[PBE] zinc-blende aluminium arsenide in F-43m, +1.5% shear strain between [001] and [110]: lowest optical phonon at the zone centre (negative if imaginary) = 344.0 cm⁻¹, mean electronic relative permittivity = 9.544; vs experiment: unstrained AlAs (F-43m): electronic permittivity = 8.16 (300 K)
[r2SCAN] beta-Ag2Te in P21/c, +1.6% biaxial strain in the (010) plane, other dimensions held (remark: doubtful): density of states within about 0.4 eV of the Fermi level = 0.041 states/eV per atom
[PBE+D3(BJ)] wurtzite CdO in P63mc (remark: without LO-TO splitting): highest zone-center phonon frequency = 431 cm-1; vs experiment: CdO (rocksalt, Fm-3m): highest zone-centre phonon = 262 cm⁻¹ (infrared measurements)
[PBE] W5Co2MnNi2 in P4/mmm: density of states within about 0.2 eV of the Fermi level = 1.155 states/eV per atom
[r2SCAN] ordered Zr0.25Ti0.75O2 in P-4m2, -1.2% biaxial strain in the (110) plane: lattice constant a = 3.846 Å, lattice constant c = 9.775 Å, density = 4.168 g/cm³, mean distance to the nearest neighbour = 1.965 Å, shortest distance from Ti to its first shell of neighbours = 1.953 Å, longest distance from Ti to its first shell of neighbours = 1.983 Å
[LDA] Ge2SbGaTe5 in P3m1, -0.5% biaxial strain in the (0001) plane: density of states within about 0.2 eV of the Fermi level = 0.305 states/eV per atom, energy relative to the unstrained cell = 0.350 meV/atom, mean in-plane stress, positive in tension = -0.362 GPa
[r2SCAN] HfSi5Ge6 in P3m1 (remark: doubtful: it includes the strain energy of another functional's geometry): formation energy = 0.12 eV/atom
[PBEsol] CsCdCl3 (cesium cadmium trichloride) in Pm-3m, on the lattice of CsCdBr3: Poisson's ratio (Hill average) = 0.232, longitudinal speed of sound in a polycrystal = 2.779 km/s, transverse speed of sound in a polycrystal = 1.642 km/s, elastic Debye temperature = 169.1 K
[PET-OMAD-S (machine-learned potential)] AgCo4InS8 in F-43m, at 4 GPa: volume = 15.8 Å³/atom
[r2SCAN] Zr2TiPtSi4 in Pm, -1% biaxial strain in the (001) plane: energy relative to the unstrained cell = 2.609 meV/atom, mean in-plane stress, positive in tension = -2.321 GPa
[EAM (force field)] Co2Ag2Al3 in Cm, +2% uniaxial strain along [001] (remark: doubtful: it relaxed to a cell whose proportions differ from the given one's by over 8%): volume = 15.3 Å³/atom
[WC] wurtzite mercury(II) telluride, on the lattice of CdTe: theoretical band gap = 0.00 eV; vs experiment: unstrained HgTe (zincblende, F-43m): band gap = 0.0 eV (298 K, zero-gap, direct)
[GLLB-SC] CsGeI2Br in Pmmm, -1% uniaxial strain along [100]: mean electron effective mass = 0.25 m_e
[r2SCAN] SnSiO4 in P2: volume = 17.3 Å³/atom
[PET-OMAD-S (machine-learned potential)] zinc-blende Si0.5Ge0.5 in F-43m, +2.4% biaxial strain in the (110) plane: lowest optical phonon at the zone centre (negative if imaginary) = 383.7 cm⁻¹
[PBE] Ba2TiTaO6 in P4/mmm: elastic constant C33 = 280.5 GPa, elastic constant C44 = 98.14 GPa